[HLE17] ordered Sr0.5Ca0.5TiF5 (C2, monoclinic): largest atomic spin magnetic moment = 0.952 Bohr magnetons
[r2SCAN meta-GGA] lead manganese fluoride (PbMnF6) (R-3, rhombohedral), keeping the PbReF6 lattice (remark: doubtful: it relaxed to a cell whose proportions differ from the given one's by over 8%): largest atomic spin magnetic moment = 2.592 Bohr magnetons
[PBE0] magnesium vanadium iodide (MgVI4) (R-3m, rhombohedral), +1.2% axial strain in the [11-20] direction: largest atomic spin magnetic moment = 2.837 Bohr magnetons
[r2SCAN+rVV10] CsNaMoCl6 (P312), -1.2% biaxial strain in the (0001) plane: largest atomic spin magnetic moment = 1.520 Bohr magnetons
[LAK] magnesium vanadium oxide (Mg2VO3) (Immm, orthorhombic): largest atomic spin magnetic moment = 2.541 Bohr magnetons
[DFT-LDA] LaMnSbO6 (P312), -3% biaxial strain in the (10-10) plane: largest atomic spin magnetic moment = 2.846 Bohr magnetons
[HSE06 hybrid DFT] indium titanium aluminum arsenide (In3Ti3AlAs7) (R3m, rhombohedral): largest atomic spin magnetic moment = 1.243 Bohr magnetons
[r2SCAN meta-GGA] francium copper fluoride (Fr2CuF5) (P4/mmm, tetragonal): largest atomic spin magnetic moment = 1.161 Bohr magnetons
[HSE12s] GdAgO2 (R-3m): largest atomic spin magnetic moment = 6.957 Bohr magnetons
[r2SCAN meta-GGA] wolframite-type NiMoO4 (P2/c) (remark: not the ground state): largest atomic spin magnetic moment = 1.649 Bohr magnetons [expt.: NiMoO4 (C2/m): ordered moment 1.45 μB (for Ni, 1.5 K, neutron powder diffraction)]
[AK13] Sr2MnSnO6 (I4/m): largest atomic spin magnetic moment = 2.900 Bohr magnetons
[HSE06 hybrid DFT] MnGa2S2O2 (C2) (remark: not the ground state; doubtful: two programs disagree under PBEsol): largest atomic spin magnetic moment = 4.311 Bohr magnetons
[DFT-LDA] calcium manganese chromium selenide (CaMnCr4Se8) (F-43m, cubic): largest atomic spin magnetic moment = 4.622 Bohr magnetons
[LDA+U] rhombohedral FeBiO3: largest atomic spin magnetic moment = 4.094 Bohr magnetons [expt.: ordered moment 3.75 μB (R3c, for Fe)]
[HSE06 hybrid DFT] Fe2Sr2OS2Cl2 (I4/mmm, tetragonal), +2% axial strain in the [001] direction: largest atomic spin magnetic moment = 3.569 Bohr magnetons, total energy per atom referenced to zero strain = 1.928 meV/atom, applied uniaxial stress (σ > 0 for tension) = 1.558 GPa
[r2SCAN+SOC] magnesium vanadium oxide (Mg3VO4) (P2/c, monoclinic): largest atomic spin magnetic moment = 2.524 Bohr magnetons, max. abs. orbital moment on a single atom = 0.022 Bohr magnetons
[r2SCAN meta-GGA] Li3CeBi2 (P-3m1), -1.5% biaxial strain in the (10-10) plane: largest atomic spin magnetic moment = 1.050 Bohr magnetons, total energy per atom referenced to zero strain = 2.996 meV/atom, avg. in-plane stress (+ = tension) = -1.354 GPa
[Hartree-Fock] FeAg2SiS4 (Fmm2, orthorhombic): largest atomic spin magnetic moment = 3.776 Bohr magnetons
[HSE12s] NaNiO2 (P21/c), +4.5% shear strain between [100] and [010]: largest atomic spin magnetic moment = 0.989 Bohr magnetons, total energy per atom referenced to zero strain = 4.026 meV/atom, τ_shear = 3.008 GPa [expt.: unstrained NaNiO2 (monoclinic Jahn-Teller distorted layered structure, C2/m): ordered moment 1 μB (powder, for Ni, neutron diffraction)]
[r2SCAN meta-GGA] barium copper oxide (BaCu3O4) (Cmmm, orthorhombic): largest atomic spin magnetic moment = 0.567 Bohr magnetons
[PBEsol+SOC] CuSiO3 (Pmma, orthorhombic) (remark: not the ground state): largest atomic spin magnetic moment = 0.634 Bohr magnetons, max. abs. orbital moment on a single atom = 0.035 Bohr magnetons
[r2SCAN+rVV10] Li2CrOBr5 (Cm): largest atomic spin magnetic moment = 1.196 Bohr magnetons
[HSE06 hybrid DFT] IrCoNi2Si2 (P4mm): largest atomic spin magnetic moment = 1.764 Bohr magnetons
[WC] strontium chromium niobium oxide (Sr2CrNbO6) (C2/m, monoclinic), at 6 gigapascals (remark: not the ground state): largest atomic spin magnetic moment = 2.513 Bohr magnetons
[PBEsol+SOC] MgMn3STe3 (Amm2) (remark: not the ground state): largest atomic spin magnetic moment = 4.380 Bohr magnetons, max. abs. orbital moment on a single atom = 0.020 Bohr magnetons
[WC] elpasolite CuKCs2F6, (111) biaxial strain, ε = -0.8%: largest atomic spin magnetic moment = 1.044 Bohr magnetons, total energy per atom referenced to zero strain = 0.422 meV/atom, avg. in-plane stress (+ = tension) = -0.538 GPa
[DD-RSH-CAM] manganese titanium fluoride (MnTiF6) (Fm-3m, cubic), +1% axial strain in the [111] direction: largest atomic spin magnetic moment = 4.570 Bohr magnetons
[r2SCAN+rVV10] CuRb2Br3Cl (Amm2, orthorhombic), keeping the Rb2AgBr3Cl lattice: largest atomic spin magnetic moment = 0.498 Bohr magnetons
[HSE06 hybrid DFT] ZnMnHg2S2Se2 (P1, triclinic), +3% (001) biaxial strain, out-of-plane dimension fixed: largest atomic spin magnetic moment = 4.500 Bohr magnetons
[r2SCAN meta-GGA] NiSnO3 (R3c) (remark: not the ground state): largest atomic spin magnetic moment = 1.680 Bohr magnetons
[HSE06 hybrid DFT] strontium cobalt oxide (Sr3CoO6) (C2/m, monoclinic): largest atomic spin magnetic moment = 2.106 Bohr magnetons
[rVV10] Co4S3OCl4 (P3m1, trigonal), keeping the Ir4S3OCl4 lattice: largest atomic spin magnetic moment = 0.172 Bohr magnetons